First-principles data

Compound	Space group	System	Method	Remark	Result	measured
tetragonal Co4SnP8	I4_1/a	-	PBE	-	lattice parameter a 12.47 Å; lattice constant c 5.136 Å	-
rhombohedral Sc3PS7	R3m	at a pressure of 4 GPa	PBE	-	lattice parameter a 9.343 Å; lattice constant c 9.614 Å; ρ_calc 2.675 g/cm³; average distance from each atom to its closest neighbor 2.242 Å	-
monoclinic Li2BeSiO4	Pc	-	PBEsol	-	lattice parameter a 4.697 Å; lattice parameter b 4.939 Å; lattice constant c 7.689 Å; ρ_calc 2.704 g/cm³; average distance from each atom to its closest neighbor 1.714 Å; β (conventional cell) 127.6 deg	a = 4.702 Å (single crystal, single-crystal X-ray diffraction, on the paper's own axes), density = 2.688 g/cm³ (liberite)
rhombohedral CuAuZn2Ge2	R3m	[0001] axis strained uniaxially by -2%	PBEsol	-	lattice parameter a 4.168 Å; lattice constant c 20.23 Å; ρ_calc 8.785 g/cm³; average distance from each atom to its closest neighbor 2.477 Å; shortest bond length from Ge to its first coordination sphere 2.409 Å; longest Ge–X distance (X = first-shell neighbor) 3.069 Å	-
orthorhombic BaPbTi2O6	Pmm2	biaxially strained by -1.5% in the (001) plane	PBEsol	-	lattice parameter a 3.874 Å; lattice parameter b 7.733 Å; lattice constant c 4.241 Å; ρ_calc 7.009 g/cm³; average distance from each atom to its closest neighbor 2.024 Å; shortest bond length from Ba to its first coordination sphere 2.745 Å	-
trigonal In2GaAlN4	P3m1	-	PBEsol	-	lattice parameter a 3.336 Å; lattice constant c 21.84 Å; ρ_calc 6.033 g/cm³; average distance from each atom to its closest neighbor 1.992 Å	-
rhombohedral Ge2Bi2Te5	R3m	-	rev-vdW-DF2	-	lattice parameter a 4.287 Å; lattice constant c 54.00 Å; ρ_calc 6.962 g/cm³; average distance from each atom to its closest neighbor 2.990 Å	Ge2Bi2Te5 (trigonal, P-3m1): density = 7.244 g/cm³ (from X-ray cell)
CuAu-I-type PtMn	-	[001] axis strained uniaxially by +3%	PBEsol	doubtful: the run may have ended in a false, metastable or unconverged electronic or spin state	lattice parameter a 2.714 Å; lattice constant c 3.807 Å; ρ_calc 14.81 g/cm³; average distance from each atom to its closest neighbor 2.703 Å; shortest bond length from Mn to its first coordination sphere 2.703 Å; longest Mn–X distance (X = first-shell neighbor) 2.714 Å	unstrained PtMn (P4/mmm): a = 2.726, c = 3.712 Å (diffraction)
monoclinic Cr3WMo2N6	Cm	[010] axis strained uniaxially by -1%	PBEsol	-	lattice parameter a 11.82 Å; lattice parameter b 2.735 Å; lattice constant c 7.253 Å; ρ_calc 9.575 g/cm³; average distance from each atom to its closest neighbor 2.039 Å; shortest bond length from Mo to its first coordination sphere 2.041 Å	-
trigonal CdZnO2	P3m1	-	PBE	-	lattice parameter a 3.437 Å; lattice constant c 11.33 Å; ρ_calc 6.010 g/cm³; average distance from each atom to its closest neighbor 2.064 Å; shortest bond length from O to its first coordination sphere 1.969 Å; longest O–X distance (X = first-shell neighbor) 2.231 Å	-
monoclinic InGa3N2As2	Pm	-	PBE	-	lattice parameter a 6.169 Å; lattice parameter b 3.708 Å; lattice constant c 6.461 Å; ρ_calc 5.639 g/cm³; average distance from each atom to its closest neighbor 2.125 Å; β (conventional cell) 90.02 deg	-
monoclinic InGa3Al2N6	Pm	[010] axis strained uniaxially by +1%	r²SCAN	-	lattice parameter a 5.545 Å; lattice parameter b 3.239 Å; lattice constant c 7.874 Å; ρ_calc 5.425 g/cm³; average distance from each atom to its closest neighbor 1.925 Å; shortest bond length from Al to its first coordination sphere 1.884 Å	-
Ta2NbN3	P-6	-3.6% biaxial strain in the (0001) plane	PBE	-	lattice parameter a 5.046 Å; lattice constant c 2.981 Å; ρ_calc 12.55 g/cm³; average distance from each atom to its closest neighbor 2.051 Å; shortest bond length from Ta to its first coordination sphere 2.002 Å; longest Ta–X distance (X = first-shell neighbor) 2.143 Å	-
trigonal PtNiAl3	P3m1	-	PBE	-	lattice parameter a 4.151 Å; lattice constant c 5.075 Å; ρ_calc 7.340 g/cm³; average distance from each atom to its closest neighbor 2.486 Å; shortest bond length from Pt to its first coordination sphere 2.513 Å; longest Pt–X distance (X = first-shell neighbor) 2.866 Å	-
tetragonal Ca4Cr6CoO16	I-4m2	-	PBE+U	-	lattice parameter a 9.141 Å; lattice constant c 9.854 Å	-
SrCuSb	P63/mmc	-	r²SCAN	-	lattice parameter a 4.514 Å; lattice constant c 8.897 Å; ρ_calc 5.774 g/cm³; average distance from each atom to its closest neighbor 2.879 Å; shortest bond length from Sb to its first coordination sphere 2.606 Å; longest Sb–X distance (X = first-shell neighbor) 2.606 Å	a = 4.52, c = 8.81 Å (single crystal, single-crystal X-ray photographs)